{"formula": "wurtzite lithium bromide", "sg": "P6_3mc", "xc": "HSE06 hybrid DFT", "computed least direct gap [eV]": 6.21, "expt.": "LiBr (Fm-3m): optical gap = 7.2 eV (lowest absorption peak)"}
{"formula": "La4CuMn3P3O4Te", "sg": "P4/nmm", "xc": "r2SCAN meta-GGA", "computed band gap [eV]": 0.16}
{"formula": "NiP2Se7", "sg": "C2/m", "xc": "r2SCAN+rVV10", "density [g/cm³]": 4.36, "energy above competing phases [meV/atom]": 90, "cohesive energy [eV/atom]": 3.16}
{"formula": "MnCrTh2S6", "sg": "P2_1/c", "xc": "r2SCAN meta-GGA", "largest altermagnetic splitting [eV]": 0.20, "mean altermagnetic splitting [eV]": 0.055, "lead of the best altermagnetic order over the best other [meV per magnetic atom]": 0.0}
{"formula": "Ba4Mn6BiSbAs6", "sg": "Immm", "case": "(001) surface", "xc": "r2SCAN meta-GGA", "work function [eV]": 4.56}
{"formula": "HfNbMn3Fe", "sg": "P6_3mc", "case": "double counting: fixed, bands: r2scan, kelvin: 600", "xc": "r2SCAN+DMFT at 600 K with a fixed double counting", "magnetic ions' share of the states at the poorer edge of the gap by DMFT, taken as 0 if there is no gap or a wide band sets it [%]": 0.00}
{"formula": "Sc8Ti10N21", "sg": "C2/m", "xc": "r2SCAN meta-GGA", "formation energy [eV/atom]": -1.82}
{"formula": "Na3VH6", "sg": "P2_1/c", "xc": "r2SCAN+rVV10", "formation energy [eV/atom]": -0.21}